DFT results

| formula | symmetry | system | theory | remark | result | measured |
|---|---|---|---|---|---|---|
| monoclinic Cu2BiSbS4 | P2_1/m, no. 11 | - | PBE+D3(BJ) | - | lattice constant a 6.091 Å; lattice constant b 3.830 Å; lattice constant c 14.23 Å; density 5.863 g/cm³; mean distance to the nearest neighbour 2.346 Å; β of the conventional cell 90.13 ° | - |
| orthorhombic InGa3PAs3 | Pmm2, no. 25 | -1.5% uniaxial strain along [010] | GGA-PBE | - | energy relative to the unstrained cell 1.726 meV/atom; uniaxial stress, positive in tension -1.523 GPa | - |
| Fe2CoPd | Cmmm | +2% biaxial strain in the (010) plane, other dimensions held | GGA-PBEsol | - | density of states within about 0.2 eV of the Fermi level 0.756 states/eV per atom; spin polarisation near the Fermi level -56.86 %; largest spin moment on one atom 2.847 μB; mean in-plane stress, positive in tension 7.232 GPa | - |
| monoclinic ZrO2 | - | -1.6% biaxial strain in the (010) plane | rigid-ion Morse (force field) | - | energy relative to the unstrained cell 5.027 meV/atom; mean in-plane stress, positive in tension -4.577 GPa | - |
| monoclinic Cs3KAg2Sb2 | Pm, no. 6 | - | HSE06@PBE | - | theoretical band gap 1.63 eV | - |
| TaVO5 | P2/m | - | vdW-DF-cx | - | volume 12.5 Å³/atom | TaVO5 (Pnma): volume = 16.19 Å³/atom (diffraction) |
| tetragonal SrAg2Si2 | I4/mmm, no. 139 | at 2 GPa | LDA | - | theoretical band gap 0.00 eV | - |
| Si2GeN4 | P1 | +0.5% uniaxial strain along [010] | PET-OMat-S (machine-learned potential) | - | energy relative to the unstrained cell 0.240 meV/atom; uniaxial stress, positive in tension 1.370 GPa | - |
| monoclinic CuCrO2 | C2/m, no. 12 | - | r²SCAN | - | hole mass (harmonic mean over directions) 1.513 m_e; largest spin moment on one atom 2.808 μB | CuCrO2 (R-3m): ordered moment = 2.8 μB (for Cr, give or take 0.2, the largest moment of an elliptical helix, at 5 K, by neutron diffraction, on a single crystal) |
| AgMo7 | Im-3m | - | GGA-PBEsol | - | density of states within about 0.2 eV of the Fermi level 0.888 states/eV per atom | - |
| TiSnSe4 | - | 2D sheet, +2% biaxial strain in its plane | GGA-PBE | doubtful | density of states within about 0.2 eV of the Fermi level 0.246 states/eV per atom | - |
| 3R-CaGe2 | R-3m | - | WC | - | density of states within about 0.2 eV of the Fermi level 0.179 states/eV per atom; mean Fermi velocity 4.573 10⁵ m/s | - |
| TaWB2 | R-3m | - | MACE-MPA-0 (machine-learned potential) | - | formation energy -0.45 eV/atom | - |
| monoclinic Ti2V2Si3Pd | Pm, no. 6 | +1% uniaxial strain along [001] | r²SCAN | - | density of states within about 0.2 eV of the Fermi level 0.681 states/eV per atom; energy relative to the unstrained cell 0.556 meV/atom; uniaxial stress, positive in tension 1.335 GPa | - |
| trigonal NbVN2 | P3m1, no. 156 | +2% uniaxial strain along [1-100], other dimensions held | GGA-PBE | - | mean distance to the nearest neighbour 1.920 Å; shortest distance from V to its first shell of neighbours 1.853 Å; longest distance from V to its first shell of neighbours 1.956 Å | - |
| spinel CdGa2O4 | - | - | GGA-PBEsol | - | lattice constant a 8.637 Å; density 6.513 g/cm³; mean distance to the nearest neighbour 2.034 Å | a = 8.57 Å (spinel), density = 6.62 g/cm³ (spinel, X-ray density) |
| Bi5SbSeTe8 | - | 2D sheet, +1% biaxial strain in its plane | GGA-PBEsol | - | ionization potential 5.30 eV | - |
| MnCoNi6 | P4/mmm | +4.5% biaxial strain in the (001) plane | MACE-MPA-0 (machine-learned potential) | - | energy relative to the unstrained cell 30.44 meV/atom; mean in-plane stress, positive in tension 8.242 GPa | - |
| WMoTe4 | - | 2D sheet | HSE | - | theoretical smallest direct gap 1.619 eV | - |
| 6H-ZnS | P63mc | started as P63mc (form 2) | PBE+D3 | - | volume 19.9 Å³/atom | ZnS (8-layer polytype, P63mc): volume = 19.71 Å³/atom (diffraction) |
| monoclinic GeSiO4 | P2_1/c, no. 14 | - | GGA-PBEsol | - | volume 8.6 Å³/atom | - |
| orthorhombic Li2SiO3 | Cmc2_1, no. 36 | -2.4% biaxial strain in the (100) plane, other dimensions held | LDA | - | energy relative to the unstrained cell 8.178 meV/atom; mean in-plane stress, positive in tension -5.450 GPa | - |
| rhombohedral CuAlAsCl | R3m, no. 160 | -1.2% biaxial strain in the (0001) plane | PET-OMat-S (machine-learned potential) | - | volume 22.0 Å³/atom | - |
| orthorhombic GaB7N8 | Imm2, no. 44 | at 1 GPa | r2SCAN+D3(BJ) | - | electron effective mass 0.58 m_e | - |